First-principles data

We ran DFT-PBEsol on Zn$_{\mathrm{Fe}}$ in HfFeAl$_{5}$ (P4/mmm) (1-in-4 replacement) and found that its DOS within ~0.4 eV of E$_{F}$ is 0.387 states/eV per atom.

We ran DFT-PBEsol on Ti2PtCu (P4/mmm) and found that its DOS within ~0.4 eV of E$_{F}$ is 1.055 states/eV per atom.

We ran r2SCAN+SOC on V$_{\mathrm{Pd}}^{0}$ (site 3 of 5) in Y$_{3}$TaPd$_{12}$ (P4/mmm) (supercell of 32 atoms) and found that its DOS within ~0.4 eV of E$_{F}$ is 0.245 states/eV per atom.

We ran DFT (r2SCAN) on V$_{\mathrm{Pt}}^{0}$ in RuPtAgAl (F$\bar{4}$3m) (supercell of 32 atoms) and found that its DOS within ~0.4 eV of E$_{F}$ is 0.804 states/eV per atom.

We ran DFT-PBEsol on Ca$_{2}$Au$_{4}$AgAl$_{3}$ (P$\bar{4}$m2) and found that its DOS within ~0.4 eV of E$_{F}$ is 0.416 states/eV per atom.

We ran DFT (r2SCAN) on Ta$_{\mathrm{Sc}}$ in CaScTiPt$_{2}$ (I$\bar{4}$m2) (1-in-5 replacement) and found that its DOS within ~0.4 eV of E$_{F}$ is 0.682 states/eV per atom.

We ran DFT-PBEsol on V$_{\mathrm{Si}}^{0}$ (site 4 of 5) in MoSi$_{5}$C$_{6}$ (P3m1) (supercell of 48 atoms) and found that its DOS within ~0.4 eV of E$_{F}$ is 0.221 states/eV per atom.

We ran DFT (r2SCAN) on a neutral Fe vacancy (12-fold site) in A15 Fe (Pm-3n) (32-atom cell) and found that its DOS within ~0.4 eV of E$_{F}$ is 0.640 states/eV per atom, its spin polarization near E$_{F}$ is -61.53 %, its net spin magnetic moment per cell is 85.06 Bohr magnetons and its highest spin moment of any atom is 2.897 Bohr magnetons.

We ran r2SCAN+SOC on Pd$_{3}$Ni$_{4}$Ge$_{4}$ (Imm2) and found that its DOS within ~0.4 eV of E$_{F}$ is 0.407 states/eV per atom.

We ran HISS on C$_{\mathrm{i}}^{0}$ in Ir$_{7}$Zn (Fm$\bar{3}$m) (supercell of 32 atoms) (remark: doubtful) and found that its DOS within ~0.4 eV of E$_{F}$ is 0.464 states/eV per atom.

When Li$_{\mathrm{V}}$ (12-fold site) in V$_{3}$B$_{2}$ (P4/mbm) (1-in-18 replacement) is calculated with DFT (r2SCAN), the DOS within ~0.4 eV of E$_{F}$ is 0.416 states/eV per atom.

When a neutral Sb-on-Pd antisite in LaPdNiSb2 (P4/nmm) (30-atom cell) is calculated with DFT-PBEsol, the DOS within ~0.4 eV of E$_{F}$ is 0.425 states/eV per atom.

When Pd$_{2}$CuSn (P4/mmm) is calculated with DFT-PBEsol, the DOS within ~0.4 eV of E$_{F}$ is 0.408 states/eV per atom.

We ran SOGGA on Na$_{\mathrm{Zr}}$ in AlB2-type zirconium diboride (P6/mmm) (Na doping level: 5.56%) and found that its DOS within ~0.4 eV of E$_{F}$ is 0.113 states/eV per atom.

We ran DFT-PBEsol on Pt$_{\mathrm{Ni}}$ in NiAgAl$_{2}$ (P4/mmm) (1-in-8 replacement) and found that its DOS within ~0.4 eV of E$_{F}$ is 0.276 states/eV per atom.

We ran hybrid DFT (HSE06) on Au$_{\mathrm{Cu}}$ in SrCuGa$_{2}$Al (I$\bar{4}$m2) (1-in-5 replacement) and found that its DOS within ~0.4 eV of E$_{F}$ is 0.303 states/eV per atom.

When Cr3Si (Pm-3n) is calculated with DFT (r2SCAN), the DOS within ~0.4 eV of E$_{F}$ is 0.650 states/eV per atom.

When AgCuSn (F-43m) is calculated with DFT (r2SCAN), the DOS within ~0.4 eV of E$_{F}$ is 0.355 states/eV per atom.

We ran vdW-DF-cx on Ti$_{8}$N$_{4}$O (P$\bar{4}$m2) and found that its DOS within ~0.4 eV of E$_{F}$ is 0.605 states/eV per atom.

When BaSbAsP (C2) is calculated with DFT (r2SCAN), the DOS within ~0.4 eV of E$_{F}$ is 0.076 states/eV per atom and the ΔE$_{mix}$ vs. C2/m BaSbAs$_{2}$ and C2/m BaSbP$_{2}$ is 9.775 meV per atom.

When Hf$_{\mathrm{Ca}}$ in CaMgSb (I4/mmm) (1-in-18 replacement) is calculated with DFT (LDA), the DOS within ~0.4 eV of E$_{F}$ is 0.257 states/eV per atom.

We ran DFT (r2SCAN) on YNi3 (C2/m) and found that its DOS within ~0.4 eV of E$_{F}$ is 0.803 states/eV per atom, its spin polarization near E$_{F}$ is -32.31 % and its highest spin moment of any atom is 0.373 Bohr magnetons. In the lab, YNi3 (R-3m) shows an ordered moment of 0.057 μB (for Ni, neutron diffraction).

When SrCu$_{2}$AsSb (P4/nmm) is calculated with vdW-DF-C09, the DOS within ~0.4 eV of E$_{F}$ is 0.349 states/eV per atom.

We ran r2SCAN+rVV10 on Ag$_{\mathrm{Cu}}$ in Hf$_{3}$Cu$_{2}$Zn$_{3}$ (P$\bar{6}$2m) (1-in-6 replacement) and found that its DOS within ~0.4 eV of E$_{F}$ is 0.679 states/eV per atom.